Tl2BiP2S7 [C2/c] by vdW-DF2 → calculated lowest direct bandgap 1.98 eV
Cs2ZnSn3Se8 [P212121], on the r2SCAN+rVV10 structure by r2SCANh → calculated lowest direct bandgap 2.07 eV; vs observed: band gap = 2.12 eV (orthorhombic)
YAH (yttrium monoaluminate) by HSE06+D3 → calculated lowest direct bandgap 5.87 eV
orthorhombic Mg10Si3O14(OH)4 [Pnn2, No. 34] by BEEF-vdW → calculated lowest direct bandgap 5.11 eV
orthorhombic iron(III) oxychloride [Pmmn, No. 59] by hybrid DFT (HSE06) → calculated lowest direct bandgap 3.36 eV
CsLu7S11 [Cmce] by HSEsol → calculated lowest direct bandgap 2.79 eV
orthorhombic strontium gallium sulfide [Fddd, No. 70], r²SCAN-relaxed geometry by r2SCAN0 → calculated lowest direct bandgap 4.92 eV
A-type Pr2O3 [P-3m1], on the r2SCAN structure by PBE0 (remark: 4f levels left out) → calculated lowest direct bandgap 6.29 eV
tetragonal LB4 [I4_1cd, No. 110] by PBE+D3 → calculated lowest direct bandgap 6.10 eV; vs observed: optical gap = 7.3 eV (absorption edge)
Cs4Ge(P2Se6)2 [Pca21] by HSEsol → calculated lowest direct bandgap 2.42 eV
trigonal CaZn2N2 [P-3m1, No. 164] by B3LYP → calculated lowest direct bandgap 2.12 eV; vs observed: band gap = 1.9 eV (crystalline CaZn2N2, powder, 300 K, optical absorption)
orthorhombic Tb4GaSbS9 [Aea2, No. 41], r²SCAN-relaxed geometry by HISS (remark: 4f levels left out) → calculated lowest direct bandgap 3.57 eV; vs observed: band gap = 2.44 eV (orthorhombic)
orthorhombic potassium vanadium trioxide [Pbcm, No. 57] by DFT (r2SCAN) → calculated lowest direct bandgap 3.45 eV; vs observed: band gap = 3.1 eV (powder, 295 K, diffuse reflectance)
tetragonal ordered In0.5Al0.5P [I-42d, No. 122] by LAK → calculated lowest direct bandgap 2.42 eV; vs observed: In0.5Al0.5P (alloy, F-43m): smallest direct gap = 2.61 eV (film, 6e+17 carriers per cm³, p-type cladding layer in laser structure, photoreflectance)
orthorhombic lithium metagermanate [Cmc2_1, No. 36] by RPBE → calculated lowest direct bandgap 3.73 eV; vs observed: optical gap = 6.0 eV
periclase (magnesium monoxide), r²SCAN-relaxed geometry by G₀W₀@r2SCAN → calculated lowest direct bandgap 8.13 eV; vs observed: band gap = 8.0 eV (NaCl type)
fluorapatite (pentacalcium fluoride triphosphate) by MS2 → calculated lowest direct bandgap 6.13 eV
monoclinic CsBa2SnS4Cl [P2_1/c, No. 14] by HSE06+D3 → calculated lowest direct bandgap 3.88 eV
altaite (lead monotelluride), at the r2SCAN+rVV10 geometry by PBE0 → calculated lowest direct bandgap 1.69 eV; vs observed: smallest direct gap = 0.32 eV (rocksalt, 300 K, direct)
chalcopyrite LiInTe2 [I-42d] by RPBE → calculated lowest direct bandgap 1.39 eV; vs observed: band gap = 1.5 eV (tetragonal, direct)
MgAl2O4 spinel [Fd-3m] by r2SCAN+D3 → calculated lowest direct bandgap 6.31 eV
elpasolite caesium silver bismuth bromide, at the r2SCAN+rVV10 geometry by PBE0 → calculated lowest direct bandgap 3.85 eV; vs observed: Cs2AgBiBr6 (Fm-3m): smallest direct gap = 2.5 eV (film, optical absorption)
tetragonal cadmium telluromolybdate [P-42_1m, No. 113] by HSEsol → calculated lowest direct bandgap 4.52 eV; vs observed: band gap = 3.59 eV (tetragonal)
BaCuSF [P4/nmm], on the r2SCAN structure by r2SCAN0 → calculated lowest direct bandgap 3.69 eV; vs observed: band gap = 3.2 eV (optical measurement)
monoclinic samarium sesquioxide, r²SCAN-relaxed geometry by an optimally tuned hybrid (remark: 4f levels left out) → calculated lowest direct bandgap 6.07 eV; vs observed: Sm2O3 (B-form, C2/m): optical gap = 5.04 eV (film, 298 K, UV absorption edge)
scheelite-type zirconium orthogermanate by vdW-DF3-opt2 → calculated lowest direct bandgap 3.98 eV
pyrite-type manganese diselenide by r2SCAN0 → calculated lowest direct bandgap 3.04 eV
K2EuGeSe5 [P21/c] by B3LYP → calculated lowest direct bandgap 2.00 eV; vs observed: band gap = 1.84 eV (monoclinic)
NiCr2O4 [Fd-3m] by r2SCAN+D4 → calculated lowest direct bandgap 1.17 eV; vs observed: optical gap = 1.8 eV (spinel, ceramic, 298 K, direct-transition plot, UV-Vis absorption)
tetragonal TlInSe2 [I4/mcm], on the r2SCAN+rVV10 structure by DD-RSH-CAM with spin-orbit coupling → calculated lowest direct bandgap 1.01 eV; vs observed: smallest direct gap = 1.36 eV (TlSe type, single crystal, forbidden direct transition fit, optical absorption)
hexagonal bismuth tellurium chloride [P6_3mc, No. 186], at the r2SCAN+rVV10 geometry by HSE06 with spin-orbit coupling → calculated lowest direct bandgap 0.81 eV; vs observed: band gap = 0.77 eV (an absorption edge that doping may raise slightly, at 5 K, by infrared transmission, on thin flakes)
tetragonal vanadyl molybdate [P4/n, No. 85] by HSEsol → calculated lowest direct bandgap 3.01 eV; vs observed: optical gap = 0.9 eV (direct allowed plot, lower of two edges, photoacoustic spectroscopy)